{"formula": "spinel MgAl2S4", "xc": "GGA-PBEsol", "average high-frequency dielectric constant": 5.676, "long-wavelength refractive index n_∞ averaged over polarisation directions": 2.382, "signed birefringence (n_ε − n_ω)": 0.000}
{"formula": "w-BN", "xc": "r²SCAN", "average high-frequency dielectric constant": 4.461, "long-wavelength refractive index n_∞ averaged over polarisation directions": 2.112, "signed birefringence (n_ε − n_ω)": 0.037, "experimental value": "BN (cubic, F-43m): electronic permittivity = 4.5 (300 K), refractive index = 2.11 (at 500 nm, 298 K); BN (hexagonal layered (hBN), P63/mmc): size of the birefringence = 0.9 (single crystal, at 250 nm, optically negative, imaging spectroscopic ellipsometry)"}
{"formula": "Ga6P5N", "sg": "P31m", "xc": "GGA-PBEsol", "remark": "doubtful", "average high-frequency dielectric constant": 10.29, "long-wavelength refractive index n_∞ averaged over polarisation directions": 3.208}
{"formula": "cubic Cs3KF4", "sg": "Pm-3m, no. 221", "xc": "GGA-PBEsol", "average high-frequency dielectric constant": 2.329, "long-wavelength refractive index n_∞ averaged over polarisation directions": 1.526, "signed birefringence (n_ε − n_ω)": 0.000}